Volume: theory against experiment

### VO2 (Pnma)
| source | value | notes |
|---|---|---|
| PBE | 13.19 Å³/atom | calculated |
| experiment | 11.21 Å³/atom | diffraction |

### Cs3TbF6 (Fm-3m)
| source | value | notes |
|---|---|---|
| r2SCAN | 24.7 Å³/atom | calculated |
| PBEsol | 24.34 Å³/atom | calculated |
| r2SCAN+rVV10 | 24.07 Å³/atom | calculated |
| experiment | 23.53 Å³/atom | diffraction |

### KRu4O8 (I4/m)
| source | value | notes |
|---|---|---|
| PET-OMat-S (machine-learned potential) | 12.19 Å³/atom | calculated |
| r2SCAN | 11.82 Å³/atom | calculated |
| PBE | 12.03 Å³/atom | calculated |
| experiment | 11.75 Å³/atom | diffraction |
| experiment | 11.72 Å³/atom | diffraction |

### RbSnF3 (P21/c)
| source | value | notes |
|---|---|---|
| r2SCAN | 20.5 Å³/atom | calculated |
| experiment | 20.64 Å³/atom | 296 K, diffraction |

### Rb6Si10O23 (Amm2)
| source | value | notes |
|---|---|---|
| r2SCAN | 15.75 Å³/atom | calculated |
| r2SCAN+rVV10 | 15.39 Å³/atom | calculated |
| r2SCANh | 15.68 Å³/atom | calculated |
| experiment | 15.73 Å³/atom | diffraction |

### orthorhombic perovskite SmRhO3
| source | value | notes |
|---|---|---|
| PBE | 12.13 Å³/atom | calculated |
| PBEsol | 11.64 Å³/atom | calculated |
| MACE-MPA-0 (machine-learned potential) | 12.28 Å³/atom | calculated |
| experiment | 11.81 Å³/atom | 294 K, diffraction |

### Rb2ThSi3O9 (P63/m)
| source | value | notes |
|---|---|---|
| r2SCAN | 16.43 Å³/atom | calculated |
| experiment | 16.34 Å³/atom | 293 K, diffraction |

### cubic perovskite KFeF3
| source | value | notes |
|---|---|---|
| r2SCAN | 13.84 Å³/atom | calculated |
| LDA | 12.87 Å³/atom | calculated |
| PBEsol | 13.71 Å³/atom | calculated |
| experiment | 13.98 Å³/atom | diffraction |